Within GGA-PBEsol, ZrFe4Au [F-43m] (remark: without LO-TO splitting) is found to have a highest optical phonon frequency at Γ of 319 1/cm.

intermetallic ZrTaPt [P4/nmm] was studied in GGA-PBEsol, where its E_f equals -0.5 eV atom⁻¹.

Within PET-OMAD-S (machine-learned potential), BaCaAu2P2 [P-3m1] is found to have a Voigt–Reuss–Hill shear modulus of 38.94 GPa, a Young's modulus (Voigt–Reuss–Hill average) of 98.20 GPa, a stiffness matrix element C11 of 152.0 GPa, a stiffness matrix element C12 of 53.69 GPa, a stiffness matrix element C13 of 37.32 GPa and a stiffness matrix element C33 of 85.87 GPa.

Within GGA-PBEsol, YLuAl2 [P4/mmm] is found to have a volume of 22 A^3/atom.

Cd2ZnSeTe2 [Cm] was studied in Stillinger-Weber (force field), where its volume equals 30 A^3/atom.

intermetallic TiHfGaAl [Pmmm] (using the TiNbGaAl cell parameters) was studied in HISS, where its minimum optical phonon frequency ω_min at the Γ point (imaginary modes negative) equals 172.8 1/cm.

Within WC+SOC, ZrAl2 [P6/mmm] (remark: doubtful) is found to have an average Fermi velocity of 6.177 10⁵ m/s.

Ag2CdGeSe3S [Cm] was studied in PET-MAD-S 1.6+D3(BJ) (machine-learned potential), where its polycrystalline shear wave velocity equals 1.498 km/s and its ΘD (elastic) equals 172.4 K.

Sn2Si2CGe3 [Amm2] (-4.5% axial strain in the [001] direction) was studied in GGA-PBEsol (remark: doubtful: the k-mesh, or the interpolation on it, may be too coarse), where its electronic density of states near the Fermi level (within about 0.2 eV) equals 0.169 states/eV per atom.

Within HSEsol, zirconium cobalt silicide (ZrCoSi2) [R-3m] is found to have a ΘD (elastic) of 576.9 K.

Within AFQMC, potassium oxide (KO) [C2/m] is found to have a cohesive energy (E_coh) of 2.941 eV atom⁻¹.

intermetallic Sr2IrNi [R3m] was studied in rVV10, where its volume equals 31 A^3/atom.

antifluorite SnCa2 (+1% axial strain in the [001] direction) was studied in DD-RSH-CAM, where its calculated min. direct gap equals 1.107 eV. Experiment gives unstrained SnCa2 (PbCl2 type, Pnma) a band gap of 0.9 eV.

Within rVV10, copper aluminum telluride (CuAlTe2) [Pm] (at 1.5 GPa) is found to have a calculated bandgap energy of 0.3 eV. As measured, CuAlTe2 (I-42d) at ambient pressure has a band gap of 2.06 eV.

Within r2SCAN meta-GGA, Lu2O2Te [P-3m1] (remark: without LO-TO splitting) is found to have a highest optical phonon frequency at Γ of 479 1/cm.

Within r2SCAN meta-GGA, NbCo2Zn [Fm-3m] (+2.4% biaxial strain in the (001) plane) (remark: without LO-TO splitting) is found to have a highest optical phonon frequency at Γ of 233 1/cm.